MACE-MPA-0 (machine-learned potential) run on monoclinic HfTiV2O8 (P2, #3), +0.8% biaxial strain in the (001) plane finished: V/N = 12.4 Å3/atom
GFN1-xTB (tight binding) run on monoclinic GaAl2P3 (Cc, #9), +3.6% biaxial strain in the (010) plane, other dimensions held finished: elastic strain energy = 27.01 meV per atom, average in-plane normal stress (+ tensile, − compressive) = 5.095 GPa
revTPSS run on TaMn2 (P63/mmc) finished: calculated band gap = 0.00 eV
PET-OMat-S (machine-learned potential) run on rhombohedral Co3Au3Sn2 (R3m, #160) finished: min. optical phonon freq. at Γ (imag. as negative) = 42.21 1/cm
DFT-LDA run on rhombohedral Ga2CS (R3m, #160) finished: electron effective mass = 0.31 m_e
DFT (PBE) run on monoclinic GeCO4 (Cc, #9) finished: V/N = 12.7 Å3/atom
PBE+U run on monoclinic SrZrV2O8 (C2/m, #12) finished: largest local magnetic moment (spin contribution) = 0.000 μB
PBEsol+D3 run on monoclinic NaLiAs2Se4 (Cm, #8) finished: calculated band gap = 0.53 eV
DFT (PBE) run on zinc-blende InP (F-43m), +2% biaxial strain in the (001) plane finished: calculated band gap = 0.46 eV [experimental value: unstrained InP (F-43m): band gap 1.35 eV (300 K)]
HSE06@PBE run on orthorhombic SrPbZr2O6 (Pmm2, #25) finished: calculated band gap = 4.73 eV
DFT (PBE) run on orthorhombic CrRh3Pb3Sn2 (Fmmm, #69) finished: largest local magnetic moment (spin contribution) = 3.120 μB
DFT (PBEsol) run on ZrMoS5 (I4mm), at 6 GPa finished: V/N = 21.7 Å3/atom
DFT (PBE) run on tetragonal FeCo7 (P4/mmm, #123), -1.5% uniaxial strain along [100], other dimensions held finished: density of states within about 0.2 eV of the Fermi energy = 1.079 states/eV per atom, spin polarisation near the Fermi level = -62.03 %, largest local magnetic moment (spin contribution) = 2.541 μB
MS2 run on Rb2FCl (P4/mmm) (remark: doubtful: it includes the strain energy of another functional's geometry) finished: E_form = -2.25 eV atom⁻¹
DFT (PBE) run on orthorhombic InGaNSb (P2221, #17) (remark: without LO-TO splitting) finished: highest optical phonon frequency at Γ = 458 1/cm
r2SCAN meta-GGA run on orthorhombic CrMoN2 (Pmma, #51) (remark: doubtful: it includes the strain energy of another functional's geometry) finished: total-energy difference E − E(ordered Cm) = 29.35 meV per atom
DFT (PBEsol) run on rhombohedral Li2TaNbO6 (R-3, #148), +2% uniaxial strain along [1-100] (remark: doubtful) finished: electron effective mass = 0.60 m_e
MACE-MPA-0 (machine-learned potential) run on cubic Cs2LiBiBr6 (Fm-3m, #225), +0.5% uniaxial strain along [111] finished: elastic strain energy = 0.060 meV per atom, uniaxial tensile stress (negative in compression) = 0.104 GPa
DFT (PBEsol) run on tetragonal Ba2MnFeO6 (P4/mmm, #123) finished: density of states within about 0.2 eV of the Fermi energy = 0.322 states/eV per atom, spin polarisation near the Fermi level = 49.99 %, largest local magnetic moment (spin contribution) = 2.695 μB
r2SCAN meta-GGA run on BP, two-dimensional structure finished: conduction band minimum below the vacuum level = 4.15 eV
DFT (PBE) run on HfVS4, sheet finished: magnetic moment = 0.17 μB/atom
DFT (PBEsol) run on tetragonal Ba2SrTi3O9 (P4mm, #99), +2.4% biaxial strain in the (001) plane finished: calculated min. direct gap = 1.929 eV
DFT (PBEsol) run on cubic ZnHg3Te4 (P-43m, #215) finished: E_form = -0.22 eV atom⁻¹
GW (G0W0 from PBE) run on AlH3 (R-3c), -2.4% biaxial strain in the (0001) plane, other dimensions held finished: calculated band gap = 4.46 eV [experimental value: unstrained AlH3 (R-3c): optical gap 3.72 eV (powder, UV-vis diffuse reflectance absorption edge)]
DFT (PBEsol) run on monoclinic SnGeSi2O8 (C2, #5), +1.2% biaxial strain in the (001) plane finished: distance from germanium to the furthest atom in its first coordination sphere = 1.742 Å, out-of-plane strain ε⊥ for the (001) orientation = -0.269 %
revPBE run on Sr2AlTaO6 (P4/mmm), +3.6% shear strain between [001] and [100] (remark: doubtful) finished: electron effective mass = 0.43 m_e
DFT (PBE) run on monoclinic BiNbSe4 (Cm, #8) finished: E_form = -0.44 eV atom⁻¹
DFT (PBE) run on AgCuO (Cmme), +1% uniaxial strain along [001] finished: V/N = 16.1 Å3/atom
r2SCAN meta-GGA run on tetragonal Pb2ZrTiO6 (P4mm, #99), +2.4% biaxial strain in the (001) plane, other dimensions held (remark: doubtful) finished: electron effective mass = 0.99 m_e
GW (G0W0 from LDA) run on AlN (F-43m) finished: calculated min. direct gap = 5.794 eV [experimental value: AlN (F-43m): smallest direct gap 5.93 eV (film, spectroscopic ellipsometry)]
PET-OMat-S (machine-learned potential) run on monoclinic NiFe2 (C2/m, #12) (remark: doubtful: it relaxed to a cell whose proportions differ from the given one's by over 8%) finished: E_form = 0.03 eV atom⁻¹
DFT-LDA run on orthorhombic PdRuFe4 (Cmme, #67) finished: density of states within about 0.4 eV of the Fermi energy = 1.029 states/eV per atom, spin polarisation near the Fermi level = -15.95 %, largest local magnetic moment (spin contribution) = 2.753 μB